First-principles data

Compound; Space group; Case; measured; Theory; Remark; Result
TiTaWN₃ (titanium tantalum tungsten nitride); P3m1; carbon incorporated on the nitrogen sublattice (CN) (next to 3 Ta and 3 W), site fraction 1/12; -; r2SCAN meta-GGA; -; density of states within about 0.4 eV of the Fermi level 0.285 states/eV per atom
Al5PAs4; Imm2; (100) surface, 4.0 Å film; -; DFT (PBEsol); -; "mean distance to the nearest neighbour 2.366 Å; distance between the film's outermost nuclei 2.616 Å; shortest distance between two atoms 2.297 Å"
PbSn₃O₈ (lead tin oxide); Cmmm; (010) surface, thickness t = 10.3 Å; -; HSE06@PBE; -; ionization energy 8.42 eV
InSb-I; -; -; volume 34.12 Å³/atom (diffraction); DFT (PBEsol); -; volume 34.5 Å³/atom
MgTiNi₂Bi₂ intermetallic; R3m; -; -; DFT (PBEsol); -; formation energy -0.31 eV/atom
InAl₅As₆ (indium aluminum arsenide); P3̄m1; silicon incorporated on the arsenic sublattice (SiAs) (site 2 of 3), site fraction 1/18; -; DFT (PBE); -; density of states within about 0.4 eV of the Fermi level 0.328 states/eV per atom
ordered Ge₀.₅Si₀.₅O₂; P2₁; (100) surface, thickness t = 4.3 Å; -; r2SCAN meta-GGA; -; surface energy 0.57 J/m2
VO₂(R); -; (001) surface, thickness t = 5.7 Å; -; rev-vdW-DF2; doubtful: it includes the strain energy of another functional's geometry; surface energy 1.34 J/m2
AuCuSb₂ (gold copper antimonide); P3̄m1; (101̄0) surface, thickness t = 3.8 Å; -; DFT (PBE); -; surface energy 0.25 J/m2
ordered Cs₀.₅Rb₀.₅O₃Cl; R3m; neutral chlorine-site vacancy (VCl) (site 2 of 2), calculated in a cell of 30 atoms; -; HSE06@PBE; -; "calculated gap between filled and empty levels 3.256 eV; net spin moment of the cell 1 μB; largest spin moment on one atom 0.266 μB"
ordered AlP₀.₅As₀.₅; P3m1; (112̄0) surface, thickness t = 5.9 Å; -; DFT (PBE); doubtful: it includes the strain energy of another functional's geometry; surface energy 0.78 J/m2
B1 YP; -; -; volume 22.69 Å³/atom (diffraction); DFT-LDA; -; volume 21.4 Å³/atom
SnPS3; Pc; neutral Sn vacancy (9-fold site), 40-atom cell, from the pure elements; -; r2SCAN meta-GGA; -; formation energy 2.40 eV
ordered Zr₀.₅Ti₀.₅GeSi; C2; (100) surface, thickness t = 6.6 Å; -; DFT-LDA; -; density of states within about 0.2 eV of the Fermi level 0.573 states/eV per atom
WGe (tungsten germanide); P2₁3; (001) surface, thickness t = 12.5 Å; -; DFT (PBEsol); -; density of states within about 0.2 eV of the Fermi level 0.595 states/eV per atom
beta-Si3N4; P63/m; Ge substituting for Si, 1 in 12; undoped Si3N4 (amorphous): band gap 5.0 eV (stoichiometric); HSE06@PBE; -; "calculated widest gap near the Fermi level 5.613 eV; calculated gap between filled and empty levels 5.613 eV"
B1 AlN; -; (110) surface, thickness t = 7.2 Å; -; DFT (PBE); -; surface energy 3.16 J/m2
ordered Sc₀.₅In₀.₅N; C2/m; (100) surface, thickness t = 6.9 Å; -; DFT (PBEsol); -; "mean distance to the nearest neighbour 2.219 Å; distance between the film's outermost nuclei 4.592 Å; shortest distance between two atoms 2.121 Å"
D022 NbAl₃; -; -; -; DFT (PBEsol); -; formation energy -0.43 eV/atom
Na₆AsPSe₈; P4̄; -; -; DFT (PBE); -; "hole mass (harmonic mean over directions) 0.821 m_e; energy of mixing from Na3AsSe4 and Na3PSe4 in the P-421c structure 0.271 meV/atom"
MoS₂ (molybdenum sulfide); -; tantalum incorporated on the molybdenum sublattice (TaMo) in a sheet, site fraction 1/12; -; HSE06 hybrid DFT; -; electron affinity 5.92 eV
In₂GaSb₃ (indium gallium antimonide); P3m1; neutral antimony antisite on the indium site (SbIn) (site 1 of 2), 24-atom supercell, referenced to the pure elements; -; DFT (PBEsol); -; formation energy 1.40 eV
Sc₂CO; P6̄m2; neutral copper in an interstitial position (Cuᵢ), 32-atom supercell, referenced to the pure elements; -; DFT (PBE); -; formation energy 1.09 eV
δ-AuSn; -; -; -; DFT (PBE); -; "density of states within about 0.2 eV of the Fermi level 0.334 states/eV per atom; mean Fermi velocity 11.29 10⁵ m/s"
Sr; -; film, in (101̄0) orientation,, thickness ≈ 11 Å, Ba substituted for the outermost Sr; -; HSE06 hybrid DFT; -; calculated band gap 0.00 eV
Ga2AsSb; Pmm2; -; -; DFT (PBEsol); -; calculated gap between filled and empty levels 0.000 eV
NaLiTiCoO₄; Cm; -; -; DFT (PBE); -; "mean distance from Co to its 6 nearest neighbours 2.128 Å; mean distance from Ti to its 6 nearest neighbours 2.001 Å"
L12 LuGa₃; -; neutral gallium antisite on the lutetium site (GaLu), calculated in a cell of 32 atoms; -; PBEsol+D3(BJ); doubtful; density of states within about 0.4 eV of the Fermi level 0.356 states/eV per atom
LiAlSe₂ (lithium aluminum selenide); Cm; -; -; MACE-MPA-0 (machine-learned potential); -; volume 23.7 Å³/atom
ZrSn3Se8; P-3m1; sheet, 2 layers; -; r2SCAN+D3(BJ); -; hole mass (harmonic mean over directions) 0.524 m_e
wurtzite AlP; -; (101̄0) surface, thickness t = 6.7 Å; -; r2SCAN+D4; -; electron affinity 3.81 eV
ordered Ta₀.₅Nb₀.₅C; Pmma; -; -; DFT (PBE); -; density of states within about 0.4 eV of the Fermi level 0.406 states/eV per atom